Simulation summary

Within r2SCAN meta-GGA, ordered Rb0.5K0.5PbBi [P3m1, No. 156] is found to have a formation enthalpy of -0.4 eV per atom.
TeS2 [P2_12_12_1, No. 19] was studied in HSE06+D3(BJ), where its formation enthalpy equals 0.1 eV per atom.
ordered InTe0.5Se0.5 [P-3m1, No. 164] was studied in DFT-LDA, where its formation enthalpy equals -0.4 eV per atom.
ordered Mg0.75Zn0.25O [Pmmm, No. 47] (under biaxial strain of +2% in the (100) plane, other dimensions fixed) was studied in DFT (PBEsol), where its softest optical mode frequency at q = 0 (negative if unstable) equals 137.7 cm^-1, its mean clamped-ion dielectric constant equals 3.706 and its directionally averaged long-wavelength refractive index equals 1.925.
Within r2SCAN+D4, CsBe4Sb3 [P4/mmm, No. 123] (lattice fixed to that of CsBe4As3) is found to have a mean density of states in a window of roughly ±0.2 eV centred on EF of 0.051 states/eV per atom.
Be4FeSi [F-43m, No. 216] was studied in BEEF-vdW, where its C44 equals 136.1 GPa, its Voigt-Reuss-Hill Poisson ratio ν_VRH equals 0.164, its vL (polycrystal) equals 9.746 km s⁻¹, its aggregate shear-wave velocity VS equals 6.178 km s⁻¹ and its Debye characteristic temperature from elastic data equals 996.9 K.
Within DFT (PBEsol), Ag2CuS2 [P21/c] is found to have a mean distance between the copper site and the 2 closest atoms of 2.280 Å.
zincblende MgTe ((110) in-plane biaxial strain of -0.5%) was studied in HSE06@PBE, where its theoretical smallest valence-to-conduction band gap at the same k-point equals 3.237 eV. When unstrained MgTe (F-43m) is measured, the band gap is 3.6 eV.